rhombohedral ordered LiTa0.5Nb0.5O3 in R-3, (11-20) slab, film thickness 7.8 Å; DFT-PBE; calculated E_gap 2.71 eV
orthorhombic ordered Cd0.25Mg0.75S0.25Te0.75 in Pmm2; DFT-PBE; calculated E_gap 1.41 eV
monoclinic CdGeI4 in Pm, free-standing 2D crystal, number of layers: 1; HSE06@PBE; calculated E_gap 2.68 eV
orthorhombic ordered W0.5Mo0.5Se2 in Pmmn, free-standing 2D crystal, N = 2 layers; HSEsol; calculated E_gap 1.68 eV [experiment: W0.5Mo0.5Se2 (monolayer, P63/mmc): optical gap = 1.65 eV (monolayer, 12 K, photoluminescence)]
Ta5NbC3N3 in Amm2, (010) surface, 4.5 Å film; DFT-PBEsol; calculated E_gap 0.00 eV
CrFeBr6 in R3, sheet, 1 layer; rev-vdW-DF2 (remark: not the ground state); calculated E_gap 0.18 eV
tetragonal bismuth oxyselenide (Bi2O2Se) in I4/mmm, (101) slab, film thickness 3.7 Å; DFT-PBEsol; calculated E_gap 1.70 eV
orthorhombic ordered Sn0.25Si0.75 in Cmcm, (001) slab, d_slab = 8.0 Å, hydrogen termination; HSE06@PBE; calculated E_gap 1.78 eV
orthorhombic ordered Ga0.2Al0.8P0.6As0.4 in Imm2, (100) slab, film thickness 7.9 Å; MS2; calculated E_gap 1.65 eV
MnP-type zirconium monotelluride, (001) slab, film thickness 10.5 Å; DFT-PBE; calculated E_gap 0.00 eV
β-gallium sesquioxide; PBE0@PBE; calculated E_gap 4.42 eV [experiment: band gap = 4.6 eV (β)]
monoclinic ordered Ta0.5Nb1.5PN in Pm; revTPSS; calculated E_gap 0.00 eV
tetragonal MoNi in P4/mmm; vdW-DF-cx; calculated E_gap 0.00 eV
chalcopyrite CGSe in I-42d; r²SCAN0; calculated E_gap 2.27 eV [experiment: band gap = 1.7 eV (chalcopyrite, 298 K)]
CsBrF in I4/mmm, (110) surface, 9.1 Å film; HSE06@PBE; calculated E_gap 3.94 eV
rhombohedral PbSSnTe in R3m, (11-20) slab, film thickness 6.6 Å; HSE06@PBE; calculated E_gap 0.79 eV
monoclinic ordered Hf0.5Zr0.5S3 in Pm; DFT-HSE06; calculated E_gap 1.90 eV
monoclinic yttrium orthoniobate (YNbO4) in P21/c; HSE06@PBE; calculated E_gap 4.04 eV [experiment: YNbO4 (monoclinic fergusonite, C2/c): band gap = 4.55 eV (powder, UV-vis diffuse reflectance)]
HgZnSnSe2S2 in C2; DFT-HSE06; calculated E_gap 1.86 eV
monoclinic ordered CdSe0.4Te0.6 in Cm, (010) slab, film thickness 4.6 Å; DFT (LDA); calculated E_gap 1.96 eV [experiment: bulk CdSe0.4Te0.6 (alloy): band gap = 1.32 eV (minimum of gap versus composition)]
rhombohedral ordered Ge0.75Si0.25 in R3m, (11-20) slab, d_slab = 8.0 Å, hydrogen termination; HSE06@PBE; calculated E_gap 1.73 eV
cubic ordered Na0.75Li0.25F in Pm-3m; GW (G0W0 from PBEsol); calculated E_gap 11.05 eV
rhombohedral ordered Sn0.5Ge0.5InO3 in R3; PBE0@PBE; calculated E_gap 2.94 eV
CdI2-type nickel(IV) oxide, free-standing 2D crystal, N = 2 layers; HSE03; calculated E_gap 2.43 eV
CdO, (10-10) film, about 12 Å thick, with Mg for the outermost Cd; HSE06@PBE; calculated E_gap 1.57 eV
orthorhombic ordered Ta0.5Nb0.5P in Imm2, (010) slab, film thickness 6.7 Å; DFT-r2SCAN; calculated E_gap 0.00 eV
FeNi, (110) surface slab, t ≈ 10 Å, outermost Fe atoms replaced with Ru; DFT-PBEsol; calculated E_gap 0.00 eV
cubic aluminium nitride (AlN) in Fm-3m; PW91; calculated E_gap 4.65 eV [experiment: AlN (wurtzite, P63mc): band gap = 6.2 eV (298 K)]
tetragonal Al2AsO8P in I-4; HSE06@PBE; calculated E_gap 6.41 eV
trigonal ordered Mg0.5Zn0.5S0.75Se0.25 in P3m1; PBE0@PBE; calculated E_gap 3.78 eV
Sc2InN3 in Immm, (001) surface, 19.4 Å film; rev-vdW-DF2; calculated E_gap 0.46 eV
nickel monogermanide (NiGe), (001) surface slab, t ≈ 9 Å, outermost Ge atoms replaced with Si; DFT-r2SCAN; calculated E_gap 0.00 eV